DFT results

| compound | symmetry | case | method | result | observed |
|---|---|---|---|---|---|
| Al4As3Sb | I212121 | - | MACE-MPA-0+D3(BJ) (machine-learned potential) | bulk modulus K 80 GPa | - |
| KPH | P1 | - | HSE06 | bulk modulus K 12 GPa | - |
| CdMg5S6 | P3m1, No. 156 | - | LDA | calculated direct gap Eg,dir 2.246 eV | - |
| Ge4P5N3 | R3, No. 146 | - | PET-OMat-S (machine-learned potential) | elastic stiffness c11 115.7 GPa; elastic stiffness c12 42.73 GPa; elastic stiffness c13 39.91 GPa; elastic stiffness c33 117.3 GPa; elastic stiffness c44 11.90 GPa | - |
| C4H7BrClNS2 | Cc | - | B3LYP | calculated band gap Eg 3.88 eV | - |
| ZrMoSi | Pnma, No. 62 | (100) in-plane biaxial strain of -2% | PBEsol | volume 16.1 Å^3/atom | - |
| SrSbAsO6 | P-31m, No. 162 | - | PBEsol | heat of formation -1.92 eV atom⁻¹ | - |
| Zr3CuAs | Cmcm, No. 63 | - | PET-MAD-S 1.6 (machine-learned potential) | arithmetic mean of the Voigt and Reuss shear moduli 34.53 GPa; E_Hill 93.37 GPa; Hill-averaged Poisson ratio 0.352; longitudinal wave speed cL in a polycrystal 4.755 km s⁻¹; vt (polycrystal) 2.272 km s⁻¹; elastic Debye temperature θD 278.1 K | - |
| Mg2Cd3S4Te | R3m, No. 160 | - | PBEsol | heat of formation -0.79 eV atom⁻¹ | - |
| PbZnSSe | P6_3mc, No. 186 | - | HSE06 | volume 28.7 Å^3/atom | - |
| NbC (columbium carbide) | P6_3/mmc, No. 194 | - | OFR2 | volume 11.1 Å^3/atom | NbC (Fm-3m): volume = 11.16 Å³/atom (diffraction) |
| HfZr2TiN4 | Pmmm | - | r2SCAN | volume 11.4 Å^3/atom | - |